Er4(Te4O10)(SO4)4 (P-1): theory against experiment

Volume
- calculated, r²SCAN: 14.8 Å³/atom
- lab: 14.58 Å³/atom (100 K, diffraction)